Computed values

formula, symmetry, system, functional, remark, result, experimental value
AgPdNbO4, Ama2, -, DFT-r2SCAN, -, density ρ 6.91 g/cc; E_compound − E_competing phases 62 meV/atom; E_coh per atom 5.14 eV/atom, -
RbNbO3, Cc, -, DFT-HSE06, -, calculated Eg^dir 5.01 eV, -
SiAs, Fd-3m, -, DFT-r2SCAN, -, density ρ 2.18 g/cc; E_compound − E_competing phases 243 meV/atom; E_coh per atom 3.64 eV/atom, SiAs (C2/m): density = 3.76 g/cm³
BaLa4Si3O13, P6_3, -, DFT-r2SCAN, -, modulus of rigidity (G) 54 GPa; elastic modulus 140 GPa, -
CuSiO3, Amm2, -, r²SCAN+U+rVV10, -, net spin moment 0.00 Bohr magnetons per atom, -
TaNiB, Cmcm, -, DFT-r2SCAN, -, density ρ 12.63 g/cc; E_compound − E_competing phases 31 meV/atom; E_coh per atom 6.91 eV/atom; density of states at the Fermi energy 0.33 per eV per atom, -
PdZrO3, P-1, -, DFT-r2SCAN, -, mean atomic volume 12.0 Å³/atom, -
TiInC, P4/mmm, -, DFT-r2SCAN, -, mean atomic volume 15.0 Å³/atom, -
Sb2Se3, P-1, without spin polarization, r²SCAN+rVV10, -, density ρ 5.08 g/cc; E_coh per atom 2.97 eV/atom, "Sb2Se3 (Pnma): cohesive energy = 2.82 eV per atom (heats of formation); Sb2Se3 (orthorhombic, Pnma): density = 5.81 g/cm³ (298 K)"
ZrNbMn3Al, P-3m1, -, DFT-r2SCAN, -, formation energy -0.23 eV/atom, -
MoAu3P2, Pm, -, r²SCAN+rVV10, -, density ρ 12.90 g/cc; E_compound − E_competing phases 46 meV/atom; E_coh per atom 4.33 eV/atom, -
Ga2Ge2Te, I4_1/amd, -, HSE06 with spin-orbit coupling, -, "SOC-included electronic gap at the HSE06 level 0.17 eV; signed inversion gap at the HSE06 level (positive if normal, negative if inverted) 0.17 eV", -
ScAlO3 perovskite, Pnma, -, derived from r²SCAN and from AFQMC on cohesion (with the RPA's size correction), -, atomization energy per unit volume calculated with AFQMC 0.727 eV/Å³, -
GeIr2O7, P4_2/mnm, -, r²SCAN+rVV10, the magnetic order is undecided, maximum magnetic moment on an individual atom 0.11 Bohr magnetons; Js 0.03 T; magnitude of the spin polarization at the Fermi level 68 %, -
SrCa2MnAsF5, P6_3mc, -, r²SCAN+U, -, K0 68 GPa, -
LiYZrON2, R3m, -, AFQMC on cohesion (with the RPA's size correction), -, cohesive energy from auxiliary-field quantum Monte Carlo 6.30 eV/atom; fraction of the cohesive energy due to electron correlation 36 %, -
CaCl2, Pbcn, -, DFT-r2SCAN, -, formation energy -2.74 eV/atom, "CaCl2 (Pnnm): formation enthalpy = -795.4 kJ/mol, or -2.748 eV/atom (quoted from a thermochemical compilation)"
BaMgVF6, P2/m, -, r²SCAN+U, -, "maximum magnetic moment on an individual atom 2.22 Bohr magnetons; Js 0.00 T; lowest energy among non-FM spin configurations, referenced to FM -18 meV per magnetic atom", -
TiWN3, C2/m, without spin polarization, DFT-r2SCAN, -, density ρ 8.22 g/cc; E_coh per atom 6.40 eV/atom, -
AlSeF7, P1, -, DFT-r2SCAN, -, net spin moment 0.00 Bohr magnetons per atom, -
Li2CaCrC2H2, Cmcm, -, DFT-r2SCAN, -, "maximum magnetic moment on an individual atom 1.14 Bohr magnetons; Js 0.01 T; magnitude of the spin polarization at the Fermi level 2 %; lowest energy among non-FM spin configurations, referenced to FM -25.3 meV per magnetic atom", -
Cs2TlSb, Fm-3m, -, DFT-HSE06, -, calculated Eg^dir 1.05 eV, -
VPd2, Cmcm, -, DFT-r2SCAN, -, modulus of rigidity (G) 67 GPa; elastic modulus 178 GPa, -
Sc2InN3, I4/mmm, -, DFT-r2SCAN, -, density ρ 5.78 g/cc; E_compound − E_competing phases 95 meV/atom; E_coh per atom 5.53 eV/atom, -